Crystal  Space group  Case  measured  Method  Result
Pb3(PO4)2  C2/m  -  Pb3(PO4)2 (C2/c): volume 13.90 Å³/atom (298 K, diffraction)  DFT (PBE)  volume 15.3 Å³/atom
BaHfN2  P4/nmm  -  -  DFT (r2SCAN)  density 7.96 g/cm³; energy above competing phases -115 meV/atom; cohesive energy 6.09 eV/atom
EuGa2Te4  I422  -  -  DFT (PBE)  magnetic moment 0.00 μB/atom
Be2PN3  Imm2  -  -  DFT (r2SCAN)  density 3.25 g/cm³; energy above competing phases 18 meV/atom; cohesive energy 5.38 eV/atom
LaNi4Zn  P-6m2  -  -  DFT (r2SCAN)  magnetic moment 0.00 μB/atom
CaCuN  I4/mmm  NSP calculation  -  hybrid DFT (HSE06)  volume 16.3 Å³/atom
antiperovskite Co3SnC  -  -  -  DFT (r2SCAN)  largest atomic moment 0.97 μB; magnetisation 0.60 T; size of the spin polarisation at Fermi level 43 %; lead of parallel spins over the best other order 46 meV per magnetic atom
Pd2CuIn  Pmmn  -  -  DFT (r2SCAN)  calculated band gap 0.00 eV
vacancy-ordered double perovskite Rb2SnBr6  Fm-3m  -  -  DFT (r2SCAN)  electronic permittivity by r2SCAN 3.36
CrVW2O8  Cmmm  -  -  r2SCAN+U fit to orders, Monte Carlo  Curie temperature by the fit to orders 133 K
BaSbCl  P21/m  NSP calculation  -  HSEsol  formation energy -1.85 eV/atom
KAuTe  Pmma  -  KAuTe (P63/mmc): volume 30.36 Å³/atom (diffraction)  DFT (r2SCAN)  volume 36.5 Å³/atom
Pb2ScOsO6  C2/m  -  -  r2SCAN+rVV10  volume 12.9 Å³/atom
IrTcF8  C2/c  -  -  DFT (r2SCAN)  calculated least direct gap 0.51 eV
Ga4As2O9  P321  -  -  r2SCAN+rVV10  magnetic moment 0.00 μB/atom
CuNiO2  C2/m  -  -  DFT (r2SCAN)  magnetic moment 0.75 μB/atom
Ra2AgO3  C2/m  -  -  DFT (r2SCAN)  energy to give off O2 2.64 eV per molecule; mass that the first step gives off as O2 2.6 %
Cs2ThO3  P63/mcm  -  -  hybrid DFT (HSE06)  calculated least direct gap 4.01 eV
Laves phase Mg2Cu3Si  -  -  -  DFT (PBE)  volume 14.4 Å³/atom
alpha-BeO  -  -  -  DFT (r2SCAN)  change of the gap with temperature near 300 K at a fixed lattice, with r2SCAN's phonons -0.401 meV/K
CaMg2Cu3As3  Amm2  -  -  hybrid DFT (HSE06)  formation energy -0.60 eV/atom
MnO  P21/c  -  -  r2SCAN+U  magnetic moment 0.00 μB/atom
KNb3O8  Cmcm  compare: mixture  volume 14.91 Å³/atom (diffraction)  DFT (PBEsol)  volume in PBEsol 15.02 Å³ per atom; formation energy in PBEsol -2.670 eV per atom
CdSeO4  Cmcm  -  -  DFT (r2SCAN)  density 4.94 g/cm³; energy above competing phases -34 meV/atom; cohesive energy 3.49 eV/atom